How well do first-principles methods describe cubic PbF2?

Band gap: calculated: PBE0 6.46 eV; MS2 4.37 eV; DFT (LDA) 4.24 eV; HSEsol 5.64 eV; MN15-L 4.40 eV; G0W0 with spin-orbit coupling 6.73 eV; GW (G0W0 from PBE) 6.23 eV; GW (G0W0 from PBEsol) 6.28 eV; DFT (PBE) 4.42 eV; DFT (PBEsol) 4.30 eV; DFT (r2SCAN) 4.93 eV; OFR2 4.44 eV; hybrid DFT (HSE06) 5.73 eV; GW (G0W0 from LDA) 6.71 eV | measured: 5.0 eV (cubic); 5.84 eV (298 K, reflectance)
Formation energy: calculated: DFT (LDA) -2.506 eV/atom; SCAN -2.476 eV/atom; PBE0 -2.418 eV/atom; optB86b-vdW -2.457 eV/atom; rVV10 -2.514 eV/atom; revPBE -2.283 eV/atom; optB88-vdW -2.528 eV/atom; BLYP -2.489 eV/atom; r2SCAN0 -2.566 eV/atom; hybrid DFT (HSE06) -2.395 eV/atom; r2SCAN+rVV10 -2.578 eV/atom; DFT (PBEsol) -2.362 eV/atom; DFT (r2SCAN) -2.557 eV/atom; vdW-DF2 -2.663 eV/atom | measured: -161.6 kcal/mol, or -2.336 eV/atom (formation enthalpy, β, 298 K)
Debye temperature: calculated: OFR2 223 K; revPBE 214 K; hybrid DFT (HSE06) 231 K; MS2 225 K; SCAN 232 K; DFT (r2SCAN) 230 K; B3LYP 229 K; PBE0 232 K; DFT (PBEsol) 226.5 K; optB88-vdW 220 K; DFT (LDA) 231 K; DFT (PBE) 221.9 K; RPBE 212 K; vdW-DF2 219 K | measured: 225 K (cubic, single crystal); 219 K (cubic); 218 K (β); 221.2 K (fluorite, single crystal, 300 K, from elastic constants, from Hill average velocities, ultrasonic pulse)